Computed values

We ran optB88-vdW on tetragonal tantalum nickel aluminum germanide (TaNi2AlGe2) (I4mm, #107) (remark: doubtful: it includes the strain energy of another functional's geometry) and found that its mixing enthalpy with respect to P4/mmm TaNi2Al3 and P4/mmm TaNi2Ge3 is 0.562 meV atom⁻¹. When monoclinic titanium telluride (Ti2Te3) (C2/m, #12) is calculated with r2SCAN+SOC (remark: doubtful: it includes the strain energy of another functional's geometry), the ΔEf is -0.8 eV/atom. We ran r2SCAN+rVV10 on a neutral Ge-site vacancy (site 7 of 10) in monoclinic Ge5Si2 (Cm, #8) (42-atom simulation cell) (remark: doubtful: the moment doesn't fit the electron count, so bands are partly filled on this k-mesh) and found that its net μ_spin per cell is 1 μB and its largest local magnetic moment (spin contribution) is 0.163 μB. When the (110) surface of SnCoGe (F-43m) (14.5 Å film) is calculated with DFT-HSE06, the E_vac − EF is 4.7 eV. We ran PET-OMat-S (machine-learned potential) on the (110) surface of CoB (Pnma) (3.9 Å film) and found that its γ_surf is 2.5 J/m^2. We ran HISS+SOC on the (010) surface of BaS3 (Aea2) (8.6 Å film) and found that its conduction band minimum below the vacuum level is 2.7 eV. We ran DFT-r2SCAN on the (100) surface of tetragonal CaAuBi2 intermetallic (I4/mmm, #139) (4.7 Å thick) (remark: doubtful) and found that its E_vac − EF is 4.0 eV. When a Sn dopant on a Mg site (site 2 of 2) in beta-magnesium molybdate (1 of 8 replaced) is calculated with DFT-HSE06, the theoretical largest eigenvalue gap in the neighborhood of the Fermi level is 3.459 eV and the theoretical highest occupied to lowest unoccupied eigenvalue gap is 3.459 eV. Experiment gives undoped MgMoO4 (C2/m) a band gap of 4.97 eV (single crystal, optical absorption edge). We ran DFT-r2SCAN on Al substituting for In in chalcopyrite AgInSe2 (I-42d) (1 in 8) and found that its a is 6.132 Å, its unit cell dimension c is 11.75 Å, its average of the 4 shortest interatomic distances from the doping site is 2.410 Å and its relative variation of the volume per atom is -1.650 %. We ran r2SCAN+SOC on an As dopant on a Sn site in hexagonal ZrCuSn intermetallic (P-6m2, #187) (1 of 12 replaced) and found that its energy of substitution is -0.5 eV. We ran DFT-HSE06 on the (100) surface of Mg2Au3Ag4 (C2/m) (8.7 Å film) and found that its density of states N(E) averaged over approximately EF ± 0.2 eV is 0.247 states/eV per atom. When a neutral Se-site vacancy (site 2 of 3) in monoclinic Pb5SSe3Te (Cm, #8) (30-atom simulation cell) is calculated with GW (G₀W₀@r2SCAN), the theoretical largest eigenvalue gap in the neighborhood of the Fermi level is 0.626 eV and the theoretical highest occupied to lowest unoccupied eigenvalue gap is 0.626 eV. When a Se dopant on an O site (site 2 of 5) in monoclinic Lu2SiO5 (lutetium oxyorthosilicate) (P2_1/c, #14) (1 of 20 replaced) is calculated with DFT-HSE06, the energy of substitution is 4.5 eV. When ZnInPS (R3m) is calculated with PET-MAD-S 1.6 (machine-learned potential), the average volume per atom is 23 Å3/atom. We ran rev-vdW-DF2 on tetragonal titanium gallium nitride (Ti6Ga2N) (P4/mmm, #123) and found that its density of states N(E) averaged over approximately EF ± 0.4 eV is 1.079 states/eV per atom. We ran r2SCAN+SOC on Ta4NbIr5 (P4/mmm) and found that its density of states N(E) averaged over approximately EF ± 0.4 eV is 0.772 states/eV per atom. We ran DFT-PBEsol on hexagonal YRh2Sn intermetallic (P6_3/mmc, #194) and found that its bulk modulus K is 132 GPa. When the (100) surface of BaZnP (C2/m) (11.4 Å film) is calculated with HSEsol+SOC (remark: doubtful: this k-mesh is coarse for a metal), the VBM depth below vacuum is 3.3 eV. We ran HSEsol on the (100) surface of tetragonal La5PSb4 (I4/mmm, #139) (9.0 Å thick) and found that its VBM depth below vacuum is 3.7 eV. We ran r2SCAN+rVV10 on Ag substituting for Mg (4-fold site) in Mg3BN3 (P4/mmm) (1 in 24) and found that its net μ_spin per cell is 0.926 μB and its largest local magnetic moment (spin contribution) is 0.271 μB. When NaLiMnBr2Cl2 (Pm) is calculated with r2SCAN+SOC, the theoretical VBM–CBM gap is 3.1 eV. When Br substituting for C in rock-salt ZrC (Fm-3m) (1 in 16) is calculated with PET-MAD-S 1.6 (machine-learned potential), the energy of substitution is 1.1 eV. When orthorhombic calcium magnesium cobalt sulfide (Ca4Mg3CoS8) (Fmm2, #42) is calculated with DFT-PBEsol (remark: doubtful), the ΔEf is -1.5 eV/atom. We ran PET-MAD-S 1.6 (machine-learned potential) on a neutral Mg-on-Pt antisite (site 4 of 5) in monoclinic Mg4Pt5Sn6 intermetallic (Cm, #8) (45 atoms per supercell, pure elements as reference) and found that its E_f is 2.6 eV.